[r2SCAN] YbAgSb (P63mc, hexagonal): volume = 24.4 Å³/atom; vs experiment: YbAgSb (Pnma): volume 24.57 Å³/atom (diffraction)
[r2SCAN] H2B4O7 (P21, monoclinic): volume = 7.0 Å³/atom
[r2SCAN] NaNbO3 (I-42d, tetragonal): volume = 14.2 Å³/atom; vs experiment: NaNbO3 (Pbcm): volume 11.88 Å³/atom (diffraction)
[r2SCAN] Hf3ZrOs4 (I4/mmm): volume = 17.2 Å³/atom
[r2SCAN] Ta2V3Os2Si (Pm, monoclinic): volume = 14.6 Å³/atom
[r2SCAN+U] CuCoMnF6 (C2): volume = 11.8 Å³/atom
[r2SCAN+U] MgFeF5 (C2/c, monoclinic): volume = 12.3 Å³/atom
[r2SCAN] InBr2 (I-4, tetragonal): volume = 37.5 Å³/atom
[r2SCAN+U] LiNi2AlO4 (I4/mmm): volume = 8.6 Å³/atom
[r2SCAN+U] BaNd2Fe2O7 (P42/mnm, tetragonal): volume = 13.2 Å³/atom
[r2SCAN] MgCN2 (C2/m, monoclinic): volume = 10.6 Å³/atom
[PBE] Eu(OH)Cl (P63mc, hexagonal): volume = 18.5 Å³/atom
[r2SCAN] Mn3NTe (Pm-3m): volume = 15.1 Å³/atom
[r2SCAN+rVV10] Cu13Ti5Se16 (I-42m, tetragonal): volume = 20.8 Å³/atom
[PBE] Lu4Ta2O11 (C2/m, monoclinic): volume = 12.3 Å³/atom
[r2SCAN] Zr2TcRu (Fm-3m, cubic): volume = 17.4 Å³/atom
[r2SCAN] ScZrTi2As2 (I4mm): volume = 17.7 Å³/atom
[r2SCAN+D4] PH2Cl2 (P1, triclinic), no spin: volume = 19.3 Å³/atom
[r2SCAN+U] WCl4 (C2/m, monoclinic): volume = 26.7 Å³/atom
[r2SCAN+U] Pr4Co3O10 (I4/mmm, tetragonal): volume = 12.0 Å³/atom
[r2SCAN] fluorite NpO2: volume = 13.3 Å³/atom; vs experiment: volume 13.37 Å³/atom (diffraction)
[r2SCAN] AlRuO4 (C2/m, monoclinic): volume = 9.7 Å³/atom
[r2SCAN] Cs2AgH3 (C2/m, monoclinic): volume = 26.0 Å³/atom
[HSE06] Tl2ThF6 (P-62m, hexagonal): volume = 18.0 Å³/atom
[r2SCAN] EuAu3 (P63/mmc): volume = 22.3 Å³/atom
[PBE] ZnMnF6 (R-3, rhombohedral): volume = 12.8 Å³/atom
[r2SCAN] Ba2LaCu2TaO8 (P4/mmm, tetragonal): volume = 13.6 Å³/atom; vs experiment: volume 13.55 Å³/atom (diffraction)
[r2SCAN+U] Cs2VMoF6 (P-3m1, trigonal): volume = 19.3 Å³/atom
[PBE] Dy3MgRh3 (R-3): volume = 20.1 Å³/atom
[r2SCAN] Au2BeGa2 (P3m1, trigonal): volume = 16.8 Å³/atom
[HSE06] ordered Na0.25Li0.75Cl (I-42m, tetragonal): volume = 22.6 Å³/atom
[r2SCAN] IrVO4 (P21, monoclinic): volume = 10.2 Å³/atom